DFT results

Tl$_2$TeBr$_6$ (P4/mnc) | r²SCAN+D3 (remark: D3 may have made this false) | unit-cell parameter a 7.518 Å | c lattice constant 10.882 Å [experiment: a = 7.468 Å (X-ray powder diffraction)]
LuNi (Pnma) | r²SCAN | unit-cell parameter a 6.961 Å | unit cell dimension b 4.006 Å